When In₃PAsSb (space group P3m1) is calculated with SevenNet-l3i5 (machine-learned potential), the volume is 30.9 A^3/atom.
We ran PET-MAD-S 1.6 (machine-learned potential) on ordered Hf₀.₇₅Zr₀.₂₅O₂ (space group Amm2) and found that its volume is 11.2 A^3/atom.
When TiGeSi (space group Fdd2) is calculated with PET-OMat-S (machine-learned potential), the volume is 15.2 A^3/atom.
We ran PBE+D3(BJ) on ordered SnSe₁.₂₅S₀.₇₅ (space group Cm) and found that its volume is 24.5 A^3/atom.
We ran PET-OMat-S (machine-learned potential) on Ta₃TiO₈ (space group P2/m) and found that its volume is 11.7 A^3/atom.
We ran PET-MAD-S 1.6 (machine-learned potential) on Cd₂Zn₂S₂SeTe (space group Pm) and found that its volume is 25.3 A^3/atom.
When norsethite MgBaC₂O₆ (space group R-3m) is calculated with r²SCAN, the volume is 12.1 A^3/atom. Experiment gives it a volume of 12.21 Å³/atom (diffraction).
When CdPSe₃ (space group R-3) is calculated with r²SCAN+D3(BJ), the volume is 24.7 A^3/atom.
We ran LDA on SnCs₂Br₅Cl (space group I4mm) and found that its volume is 31.7 A^3/atom.
When Ga₂AlLuO₆ (space group Cm) is calculated with PBE, the volume is 12.2 A^3/atom.
When NbTiO₄ (space group Cmmm) is calculated with PBE, the volume is 11.3 A^3/atom.
When ordered Mg₀.₅Cd₀.₅Se (space group P3m1) is calculated with PBE, the volume is 28.3 A^3/atom.
When cubic HfK₂Cl₆ is calculated with PBE, the volume is 29.8 A^3/atom.
When ordered Cd₀.₅Hg₀.₅Te (space group P-4m2) is calculated with PBEsol, the volume is 34.4 A^3/atom.
When wurtzite CdSe (space group P63mc) is calculated with PBE+D3(BJ), the volume is 29.2 A^3/atom. Measurements on it find a volume of 28.05 Å³/atom (diffraction).
We ran PET-MAD-S 1.6 (machine-learned potential) on ordered Hf₀.₅Zr₀.₅H₂ (space group C2/m) (remark: doubtful: it relaxed to a cell whose proportions differ from the given one's by over 8%) and found that its volume is 9.0 A^3/atom.